W2RuIrO8 (space group Cmm2) / PET-OMat-S (machine-learned potential) / Hill shear modulus 94.49 GPa / VRH-averaged elastic modulus E 250.2 GPa / ν_H 0.324 / longitudinal sound speed in the polycrystalline material 6.177 km s⁻¹ / transverse sound velocity v_t of the polycrystalline aggregate 3.154 km s⁻¹ / Debye temperature Θ_D from the average sound velocity 466.2 K
Sc2AlN3 (space group I4/mmm) / DFT-PBEsol / Hill shear modulus 166.3 GPa / VRH-averaged elastic modulus E 397.5 GPa / elastic stiffness constant C11 445.4 GPa / elastic stiffness constant C12 69.49 GPa / elastic stiffness constant C13 129.9 GPa / elastic stiffness constant C33 408.0 GPa
EuSrVO4 (space group I4mm) / PET-OMat-S (machine-learned potential) / Hill shear modulus 53.25 GPa / VRH-averaged elastic modulus E 140.5 GPa / elastic stiffness constant C11 168.7 GPa / elastic stiffness constant C12 105.1 GPa / elastic stiffness constant C13 102.9 GPa / elastic stiffness constant C33 211.7 GPa
InGaAl2O6 (space group R3) / SevenNet-0 (machine-learned potential) / Hill shear modulus 83.52 GPa / VRH-averaged elastic modulus E 218.8 GPa / elastic stiffness constant C11 337.6 GPa / elastic stiffness constant C12 156.4 GPa / elastic stiffness constant C13 111.5 GPa / elastic stiffness constant C33 301.4 GPa
wurtzite MgS (space group P6_3mc) / AM05 / Hill shear modulus 18.65 GPa / VRH-averaged elastic modulus E 50.38 GPa / elastic stiffness constant C11 84.38 GPa / elastic stiffness constant C12 47.85 GPa / elastic stiffness constant C13 41.76 GPa
Mg4Ta2S9 (space group P-3c1) / MACE-MPA-0 (machine-learned potential) / Hill shear modulus 15.99 GPa / VRH-averaged elastic modulus E 44.36 GPa / elastic stiffness constant C11 98.24 GPa / elastic stiffness constant C12 55.03 GPa / elastic stiffness constant C13 41.69 GPa / elastic stiffness constant C33 118.5 GPa
CuAu-ordered GaP0.5As0.5 / DFT-PBEsol / Hill shear modulus 47.95 GPa / VRH-averaged elastic modulus E 119.1 GPa / elastic stiffness constant C11 149.5 GPa / elastic stiffness constant C12 26.74 GPa / elastic stiffness constant C13 54.36 GPa
AlB2P2N (space group P3m1) / MACE-MPA-0 (machine-learned potential) (remark: doubtful: it relaxed to a cell whose proportions differ from the given one's by over 8%) / Hill shear modulus 45.67 GPa / VRH-averaged elastic modulus E 124.6 GPa / elastic stiffness constant C11 201.6 GPa / elastic stiffness constant C12 96.83 GPa / elastic stiffness constant C13 143.4 GPa / elastic stiffness constant C33 230.3 GPa
In4PN3 (space group P-43m) / MACE-MPA-0 (machine-learned potential) / Hill shear modulus 37.30 GPa / VRH-averaged elastic modulus E 100.3 GPa / elastic stiffness constant C11 138.0 GPa / elastic stiffness constant C12 92.75 GPa / elastic stiffness constant C44 52.13 GPa / ν_H 0.345
SnSi2 (space group Imm2) / DFT-PBE / Hill shear modulus 43.89 GPa / VRH-averaged elastic modulus E 107.5 GPa / ν_H 0.225 / calculated Vickers hardness (empirical relation) 6.628 GPa / longitudinal sound speed in the polycrystalline material 5.666 km s⁻¹
CsCrS2 (space group R-3m) / DFT (r2SCAN) / Hill shear modulus 36.36 GPa / VRH-averaged elastic modulus E 90.06 GPa / elastic stiffness constant C11 112.8 GPa / elastic stiffness constant C12 28.83 GPa / elastic stiffness constant C13 29.21 GPa / elastic stiffness constant C33 116.4 GPa
Sr2FeTeO6 (space group Fm-3m) / PET-OMat-S (machine-learned potential) / Hill shear modulus 63.66 GPa / VRH-averaged elastic modulus E 162.2 GPa / elastic stiffness constant C11 197.7 GPa / elastic stiffness constant C12 80.19 GPa / elastic stiffness constant C44 67.16 GPa
Fe2CoPd2Ni3 (space group Pmm2) / EAM (force field) / Hill shear modulus 51.54 GPa / VRH-averaged elastic modulus E 139.0 GPa
TiMoAlC (space group P-6m2) / PET-OMAD-S (machine-learned potential) / Hill shear modulus 108.1 GPa / VRH-averaged elastic modulus E 263.9 GPa / elastic stiffness constant C11 285.6 GPa / elastic stiffness constant C12 89.22 GPa / elastic stiffness constant C13 95.40 GPa / elastic stiffness constant C33 288.7 GPa
CdPtCl6 (space group R-3) / DFT-PBE / Hill shear modulus 15.47 GPa / VRH-averaged elastic modulus E 40.77 GPa / elastic stiffness constant C11 53.31 GPa / elastic stiffness constant C12 22.19 GPa / elastic stiffness constant C13 30.86 GPa
ZrMoN2 (space group C2/m) / PET-MAD-S 1.6 (machine-learned potential) / Hill shear modulus 143.5 GPa / VRH-averaged elastic modulus E 360.7 GPa
Cu2MgSi2O6 (space group R-3) / MACE-MPA-0 (machine-learned potential) / Hill shear modulus 15.43 GPa / VRH-averaged elastic modulus E 41.60 GPa / elastic stiffness constant C11 189.7 GPa / elastic stiffness constant C12 109.0 GPa / elastic stiffness constant C13 8.95 GPa / elastic stiffness constant C33 19.73 GPa
LaLuAl2O6 (space group P-3m1) / MACE-MPA-0 (machine-learned potential) / Hill shear modulus 60.20 GPa / VRH-averaged elastic modulus E 159.4 GPa / elastic stiffness constant C11 182.2 GPa / elastic stiffness constant C12 113.5 GPa / elastic stiffness constant C13 136.3 GPa / elastic stiffness constant C33 257.2 GPa
rock-salt LiF / DFT-PBE / Hill shear modulus 49.30 GPa / VRH-averaged elastic modulus E 117.7 GPa / ν_H 0.193 / longitudinal sound speed in the polycrystalline material 7.187 km s⁻¹ / transverse sound velocity v_t of the polycrystalline aggregate 4.432 km s⁻¹; vs expt.: shear modulus = 48 GPa (cubic, polycrystal, 293 K), Young's modulus = 116 GPa (cubic, polycrystal, 293 K, isotropic average from single-crystal data), Poisson's ratio = 0.225, longitudinal speed of sound = 7.2 km/s (298 K), transverse speed of sound = 4.305 km/s (NaCl structure, polycrystal, derived from elastic constants and density, VRH average)
CoCl2 (space group I-42d) / DFT-PBE (remark: not the ground state) / Hill shear modulus 4.76 GPa / VRH-averaged elastic modulus E 11.71 GPa / elastic stiffness constant C11 12.46 GPa / elastic stiffness constant C12 0.69 GPa / elastic stiffness constant C13 7.79 GPa / elastic stiffness constant C33 16.15 GPa
orthorhombic FeS2 / PET-MAD-S 1.6 (machine-learned potential) / Hill shear modulus 126.3 GPa / VRH-averaged elastic modulus E 296.1 GPa / ν_H 0.172 / longitudinal sound speed in the polycrystalline material 8.042 km s⁻¹ / transverse sound velocity v_t of the polycrystalline aggregate 5.061 km s⁻¹ / Debye temperature Θ_D from the average sound velocity 697.2 K; vs expt.: FeS2 (Pa-3): longitudinal speed of sound = 7.865 km/s (295 K, Voigt-Reuss-Hill average of measured elastic constants); FeS2 (phase not stated): Debye temperature = 630 K (calorimetric, fit at T near theta/2); FeS2 (pyrite, Pa-3): shear modulus = 132.5 GPa, Young's modulus = 286.8 GPa (298 K, average value), Poisson's ratio = 0.137, transverse speed of sound = 5.05 km/s (mean value for mineral)
Li2ScTaS4 (space group P2/m) / PET-OMAD-S (machine-learned potential) / Hill shear modulus 42.22 GPa / VRH-averaged elastic modulus E 104.5 GPa
Li16Ta2As8O (space group R-3) / MACE-MPA-0 (machine-learned potential) / Hill shear modulus 23.48 GPa / VRH-averaged elastic modulus E 58.59 GPa / elastic stiffness constant C11 70.04 GPa / elastic stiffness constant C12 22.33 GPa / elastic stiffness constant C13 21.80 GPa / elastic stiffness constant C33 76.66 GPa
LiLaIn6 (space group P4/mmm) / MACE-MPA-0 (machine-learned potential) / Hill shear modulus 18.07 GPa / VRH-averaged elastic modulus E 46.62 GPa / elastic stiffness constant C11 56.71 GPa / elastic stiffness constant C12 26.87 GPa / elastic stiffness constant C13 27.36 GPa / elastic stiffness constant C33 56.48 GPa